1. PdF3 [R-3c, no. 167]: optB88-vdW//rev-vdW-DF2 (remark: not checked against measurements; counts from a falsely ferromagnetic state of an element; open d shells are described poorly without a U) formation energy from the elements -1.39 eV/atom [measured: PdF3 (R-3): formation enthalpy = -482 kJ/mol]
2. CoI2 [C2/m, no. 12]: optB88-vdW//rev-vdW-DF2 (remark: not checked against measurements; open d shells are described poorly without a U) formation energy from the elements (from solid Co and I₂ gas) -0.35 eV/atom
3. Nb3Si2 [P4/mbm, no. 127]: rev-vdW-DF2 formation energy from the elements -0.62 eV/atom
4. MoCl3 [C2/c]: rev-vdW-DF2 (remark: not checked against measurements; open d shells are described poorly without a U) formation energy from the elements -1.06 eV/atom [measured: MoCl3 (phase not stated): formation enthalpy = -403.3 kJ/mol, or -1.045 eV/atom]